First-principles data

CrNbS2Se2 in #10
functional: rev-vdW-DF2
a: 5.791 Å
cell length b: 3.399 Å
lattice constant c: 5.958 Å
density: 5.198 g cm⁻³
mean distance to the closest neighbouring atom: 2.430 Å
cell angle beta (conventional cell): 91.05 °

SiGe in P3m1
functional: GGA-PBE
a: 3.954 Å
lattice constant c: 12.96 Å
density: 3.813 g cm⁻³
mean distance to the closest neighbouring atom: 2.405 Å

ordered In0.5Ga0.5P in #156, (0001) in-plane biaxial strain of +1.6%
functional: GGA-PBEsol
a: 4.050 Å
lattice constant c: 6.546 Å
density: 4.402 g cm⁻³
mean distance to the closest neighbouring atom: 2.420 Å
shortest Ga nearest-neighbour distance: 2.362 Å
longest center-to-vertex distance in the Ga coordination polyhedron: 2.445 Å

MgAuZn2 in #225
functional: GGA-PBEsol
a: 6.282 Å
density: 9.431 g cm⁻³
mean distance to the closest neighbouring atom: 2.720 Å

RuPt4 in #139, (001) in-plane biaxial strain of -0.75%
functional: GGA-PBE
a: 2.747 Å
lattice constant c: 20.05 Å
density: 19.35 g cm⁻³
mean distance to the closest neighbouring atom: 2.725 Å
shortest Pt nearest-neighbour distance: 2.711 Å
longest center-to-vertex distance in the Pt coordination polyhedron: 2.849 Å

K2NiF4-type Ca2SiO4, (110) in-plane biaxial strain of -1%
functional: GGA-PBEsol
a: 3.560 Å
lattice constant c: 11.49 Å
density: 3.929 g cm⁻³
mean distance to the closest neighbouring atom: 1.923 Å
shortest Ca nearest-neighbour distance: 2.261 Å
longest center-to-vertex distance in the Ca coordination polyhedron: 2.539 Å
experimental value: Ca2SiO4 (K2NiF4 type, I4/mmm): a = 3.564, c = 11.66 Å (synthesized at 22-26 GPa, powder X-ray diffraction); unstrained Ca2SiO4 (II, orthorhombic): density 3.28 g/cm³ (298 K)

WMoGe2Si2 in #8, (010) in-plane biaxial strain of -1.2%
functional: r²SCAN
a: 8.539 Å
cell length b: 3.286 Å
lattice constant c: 6.452 Å
density: 9.534 g cm⁻³
mean distance to the closest neighbouring atom: 2.600 Å
shortest Si nearest-neighbour distance: 2.585 Å

WMoS2Se2 in #187, (0001) in-plane biaxial strain of -1.5%
functional: PBE+D3(BJ)
a: 3.164 Å
lattice constant c: 12.47 Å
density: 7.708 g cm⁻³
mean distance to the closest neighbouring atom: 2.459 Å
shortest S nearest-neighbour distance: 2.403 Å
longest center-to-vertex distance in the S coordination polyhedron: 2.403 Å

theta-CuGa2 in P4/mmm, -2.25% biaxial strain in the (001) plane
functional: GGA-PBEsol
a: 2.746 Å
lattice constant c: 5.814 Å
density: 7.691 g cm⁻³
mean distance to the closest neighbouring atom: 2.504 Å
shortest Ga nearest-neighbour distance: 2.476 Å
longest center-to-vertex distance in the Ga coordination polyhedron: 2.746 Å
experimental value: unstrained CuGa2 (θ, tetragonal, P4/mmm): a = 2.83, c = 5.839 Å

TiFeO2F2 in C2/c
functional: PBE+U
a: 11.11 Å
cell length b: 5.617 Å
lattice constant c: 5.075 Å
cell angle beta (conventional cell): 115.2 °

Fe5Ni3 in #21, (001) in-plane biaxial strain of -1%
functional: GGA-PBEsol
a: 4.879 Å
cell length b: 7.104 Å
lattice constant c: 4.980 Å
density: 8.761 g cm⁻³
mean distance to the closest neighbouring atom: 2.440 Å
shortest Ni nearest-neighbour distance: 2.440 Å

ordered Sn0.3125Ge0.6875 in #25, (010) in-plane biaxial strain of -1.5%
functional: GGA-PBEsol
a: 4.145 Å
cell length b: 17.03 Å
lattice constant c: 5.864 Å
density: 5.587 g cm⁻³
mean distance to the closest neighbouring atom: 2.501 Å
shortest Sn nearest-neighbour distance: 2.603 Å

Na5VO4 in #59
functional: PBE+U
a: 7.311 Å
cell length b: 7.521 Å
lattice constant c: 5.470 Å

Bi2Se3, freestanding sheet
functional: GGA-PBEsol
a: 4.106 Å
cell length b: 10.07 Å
mean distance to the closest neighbouring atom: 2.773 Å
distance between the outermost atomic planes: 6.200 Å
shortest Bi nearest-neighbour distance: 2.708 Å
longest center-to-vertex distance in the Bi coordination polyhedron: 3.152 Å

YbMn2Sb2 in #164
functional: GGA-PBEsol
a: 4.347 Å
lattice constant c: 7.256 Å
density: 7.363 g cm⁻³
mean distance to the closest neighbouring atom: 2.700 Å
experimental value: a = 4.522, c = 7.439 Å (diffraction)

MgFe20Al2B6 in Fm-3m
functional: GGA-PBE
a: 10.65 Å